{"compound": "cubic ZnAl", "space_group": "Fd-3m", "method": "r2SCAN", "remark": "doubtful", "volume [Å³/atom]": 16}
{"compound": "trigonal In2NP", "space_group": "P3m1", "method": "optB88-vdW", "volume [Å³/atom]": 21}
{"compound": "orthorhombic InGaS2", "space_group": "I222", "method": "PBE", "volume [Å³/atom]": 24}
{"compound": "rock-salt LaN", "space_group": "Fm-3m", "system": "+2.4% uniaxial strain along [001]", "method": "MACE-MPA-0 (machine-learned potential)", "volume [Å³/atom]": 19, "experimental value": "unstrained LaN (Fm-3m): volume = 18.30 Å³/atom (diffraction)"}
{"compound": "rock-salt indium mononitride", "space_group": "Fm-3m", "system": "P = 3 GPa", "method": "SevenNet-0 (machine-learned potential)", "volume [Å³/atom]": 13, "experimental value": "InN (P63mc) at ambient pressure: volume = 15.39 Å³/atom (diffraction)"}
{"compound": "trigonal WReS3Se", "space_group": "P3m1", "method": "PBE+D3(BJ)", "volume [Å³/atom]": 18}
{"compound": "hexagonal Sn3P4", "space_group": "P63/m", "method": "PBEsol", "volume [Å³/atom]": 29}
{"compound": "SiC", "space_group": "Imm2", "method": "MACE-MPA-0 (machine-learned potential)", "volume [Å³/atom]": 11, "experimental value": "SiC (R3m): volume = 10.35 Å³/atom (diffraction)"}
{"compound": "tetragonal CaPd2As2", "space_group": "I4/mmm", "system": "biaxially strained by -4.5% in the (001) plane", "method": "LDA", "volume [Å³/atom]": 17}
{"compound": "trigonal Ga2NP", "space_group": "P3m1", "method": "MACE-MPA-0 (machine-learned potential)", "volume [Å³/atom]": 16}
{"compound": "BaCaF4", "space_group": "R-3m", "method": "PBE", "volume [Å³/atom]": 17}
{"compound": "calcite calcium carbonate", "space_group": "R-3c", "method": "PBE", "volume [Å³/atom]": 13, "experimental value": "volume = 12.14 Å³/atom (diffraction)"}